DFT results

rubidium hexachlorozirconate (space group I4/m) was studied in MACE-MPA-0+D3(BJ) (machine-learned potential), where its mean atomic volume equals 30 Å^3/atom. In experiments on Rb2ZrCl6 (Fm-3m), the volume is 29.29 Å³/atom (diffraction).
CdHgO2 (space group R-3m) was studied in r²SCAN, where its mean atomic volume equals 17 Å^3/atom. When CdHgO2 (C2/m) is measured, the volume is 15.04 Å³/atom (diffraction).
Cs4Rb4Te3Se (space group I4mm) was studied in r²SCAN, where its mean atomic volume equals 54 Å^3/atom.
Y4Co3NiSn2 (space group Cm) was studied in PET-OMat-S (machine-learned potential), where its mean atomic volume equals 20 Å^3/atom.
Within GGA-PBEsol, Ga2MnWO8 (space group Cmmm) is found to have a mean atomic volume of 10 Å^3/atom.
Within r²SCAN, Hf3ZrTa4Nb4 (space group Cm) is found to have a mean atomic volume of 19 Å^3/atom.
Na6LaLuAs4 (space group C2/m) was studied in GGA-PBEsol, where its mean atomic volume equals 23 Å^3/atom.
Ba2RhNi (space group R3m) was studied in PET-OMat-S (machine-learned potential), where its mean atomic volume equals 35 Å^3/atom.
Within PET-OMAD-S (machine-learned potential), Mg4IrPtIn2 (space group P-6m2) is found to have a mean atomic volume of 19 Å^3/atom.
Within GGA-PBEsol, Li2TlAsSe4 (space group I-42m) is found to have a mean atomic volume of 24 Å^3/atom.
In3GaS6 (space group P1) was studied in HSE, where its mean atomic volume equals 26 Å^3/atom.
Within r2SCAN+rVV10, TiPdNiSn (space group F-43m) is found to have a mean atomic volume of 15 Å^3/atom.
La3Zn2Al (space group P4/mmm) was studied in PET-OMat-S (machine-learned potential), where its mean atomic volume equals 27 Å^3/atom.
BiSb3Te6 (space group Pm) was studied in rev-vdW-DF2, where its mean atomic volume equals 34 Å^3/atom.
BaZnCl4 (space group Pbcn) was studied in r2SCAN+D4, where its mean atomic volume equals 28 Å^3/atom. Experimentally, it has a volume of 28.37 Å³/atom (diffraction).
In4AlAsSb4 (space group Imm2) was studied in GGA-PBEsol, where its mean atomic volume equals 32 Å^3/atom.